DFT results

[DFT-r2SCAN] Cs5GdO4 in P-1 (remark: the magnetic order is undecided): largest local moment = 6.80 Bohr magnetons, magnetisation μ0M = 0.29 T, energy of the lowest non-ferromagnetic order relative to the ferromagnetic state = 0.0 meV per magnetic atom
[DFT-r2SCAN] CsGdO2 in R-3m: largest local moment = 6.87 Bohr magnetons, magnetisation μ0M = 0.00 T, energy of the lowest non-ferromagnetic order relative to the ferromagnetic state = -4 meV per magnetic atom
[r²SCANh] La3CuGaS7 in P6_3: largest local moment = 0.05 Bohr magnetons, magnetisation μ0M = 0.01 T
[r²SCAN+rVV10] BiRu2Mo4Se8 in P-1 (remark: the magnetic order is undecided): largest local moment = 0.07 Bohr magnetons, magnetisation μ0M = 0.01 T, absolute spin polarisation at the Fermi level = 17 %
[DFT-r2SCAN] EuPd2PtP in P4/nmm: largest local moment = 6.67 Bohr magnetons, magnetisation μ0M = 0.86 T, absolute spin polarisation at the Fermi level = 53 %, energy of the lowest non-ferromagnetic order relative to the ferromagnetic state = 4 meV per magnetic atom
[DFT-r2SCAN] USn3 in Pm-3m: largest local moment = 2.49 Bohr magnetons, magnetisation μ0M = 0.00 T, absolute spin polarisation at the Fermi level = 0.0 %, energy of the lowest non-ferromagnetic order relative to the ferromagnetic state = -109 meV per magnetic atom
[DFT-r2SCAN] KNdCuO3 in C2/m (remark: 4f moments left out): largest local moment = 0.47 Bohr magnetons, magnetisation μ0M = 0.00 T, energy of the lowest non-ferromagnetic order relative to the ferromagnetic state = -77 meV per magnetic atom
[r²SCAN+U] Sr2FeO4 in I4/mmm (remark: the magnetic order is undecided): largest local moment = 3.48 Bohr magnetons, magnetisation μ0M = 0.50 T, absolute spin polarisation at the Fermi level = 100 %, energy of the lowest non-ferromagnetic order relative to the ferromagnetic state = 3 meV per magnetic atom; vs expt.: ordered moment = 2.65 μB (for Fe, 1.8 K, neutron powder diffraction)
[DFT-r2SCAN] MnNiZn in I4mm: largest local moment = 3.73 Bohr magnetons, magnetisation μ0M = 1.32 T, absolute spin polarisation at the Fermi level = 30 %, energy of the lowest non-ferromagnetic order relative to the ferromagnetic state = 41 meV per magnetic atom
[DFT-r2SCAN] EuSn2P2 in P-3m1 (remark: the magnetic order is undecided): largest local moment = 6.79 Bohr magnetons, magnetisation μ0M = 0.00 T, absolute spin polarisation at the Fermi level = 0.0 %, energy of the lowest non-ferromagnetic order relative to the ferromagnetic state = -1 meV per magnetic atom
[DFT-r2SCAN] RhIr2Pt2 in I4/mmm: largest local moment = 0.61 Bohr magnetons, magnetisation μ0M = 0.14 T, absolute spin polarisation at the Fermi level = 7 %, energy of the lowest non-ferromagnetic order relative to the ferromagnetic state = 5 meV per magnetic atom
[DFT-r2SCAN] MnNiCu in Imm2: largest local moment = 3.66 Bohr magnetons, magnetisation μ0M = 0.00 T, absolute spin polarisation at the Fermi level = 0.0 %, energy of the lowest non-ferromagnetic order relative to the ferromagnetic state = -40 meV per magnetic atom
[DFT-r2SCAN] ThCr2Si2-type LaCo2Si2: largest local moment = 0.76 Bohr magnetons, magnetisation μ0M = 0.00 T, absolute spin polarisation at the Fermi level = 0.0 %, energy of the lowest non-ferromagnetic order relative to the ferromagnetic state = -25 meV per magnetic atom
[DFT-r2SCAN] GdPd2Cu3 in Imm2 (remark: the magnetic order is undecided): largest local moment = 7.04 Bohr magnetons, magnetisation μ0M = 0.00 T, absolute spin polarisation at the Fermi level = 0.0 %, energy of the lowest non-ferromagnetic order relative to the ferromagnetic state = 0.0 meV per magnetic atom
[DFT-r2SCAN] YNi3 in R-3m: largest local moment = 0.38 Bohr magnetons, magnetisation μ0M = 0.14 T, absolute spin polarisation at the Fermi level = 36 %, energy of the lowest non-ferromagnetic order relative to the ferromagnetic state = 4 meV per magnetic atom; vs expt.: ordered moment = 0.057 μB (for Ni, neutron diffraction), saturation moment per atom = 0.03 μB (magnetic measurement)
[DFT-r2SCAN] MnNi5 in P2/m: largest local moment = 3.56 Bohr magnetons, magnetisation μ0M = 1.28 T, absolute spin polarisation at the Fermi level = 62 %, energy of the lowest non-ferromagnetic order relative to the ferromagnetic state = 12 meV per magnetic atom